Simulation summary

1. CdSnGe₂O₇ (No. 5): r2SCAN+rVV10 cell volume per atom 12.8 Å³ per atom
2. Pb₂ZrSnO₆ (No. 107), biaxially strained by +0.5% in the (001) plane: LDA cell volume per atom 13.8 Å³ per atom
3. BaHCl (P63/mmc): PET-OMAD-S (machine-learned potential) cell volume per atom 22.5 Å³ per atom; vs experiment: BaHCl (P4/nmm): volume 23.32 Å³/atom (diffraction)
4. CdO (No. 225), -0.8% uniaxial strain parallel to [110]: PBEsol cell volume per atom 13.1 Å³ per atom; vs experiment: unstrained CdO (Fm-3m): volume 12.95 Å³/atom (diffraction)
5. Ba3MgCrO6 (C2/c): PBE+U cell volume per atom 15.3 Å³ per atom
6. ordered W₀.₅Mo₀.₅O₃ (No. 25), under 10 GPa pressure: PBE cell volume per atom 13.5 Å³ per atom
7. NaAsF₆ (No. 148): r2SCAN+rVV10+SOC cell volume per atom 11.7 Å³ per atom
8. CuAu-ordered GaAs₀.₅Sb₀.₅ (No. 115), -0.5% uniaxial strain parallel to [001]: PBEsol cell volume per atom 25.5 Å³ per atom
9. MoO₂Se (No. 123), under 10 GPa pressure: revPBE cell volume per atom 17.4 Å³ per atom
10. fcc Cu: r²SCAN cell volume per atom 11.5 Å³ per atom; vs experiment: volume 11.81 Å³/atom (diffraction)
11. AlIn₅As₆ (No. 8): PET-OMAD-S (machine-learned potential) cell volume per atom 27.3 Å³ per atom
12. FeCoB₂ (No. 31): PBEsol cell volume per atom 7.6 Å³ per atom
13. Mg2CdZnO4 (P4/mmm), +3% biaxial strain in the (001) plane: SevenNet-l3i5 (machine-learned potential) cell volume per atom 11.4 Å³ per atom
14. NbWSi₄ (No. 38), biaxially strained by +1.2% in the (010) plane: PET-OMAD-S (machine-learned potential) cell volume per atom 14.2 Å³ per atom
15. ordered PbHf₀.₅Ti₀.₅O₃ (No. 99): MACE-MPA-0 (machine-learned potential) cell volume per atom 13.8 Å³ per atom
16. ordered Ga₀.₅In₀.₅N (No. 6): PBEsol cell volume per atom 11.2 Å³ per atom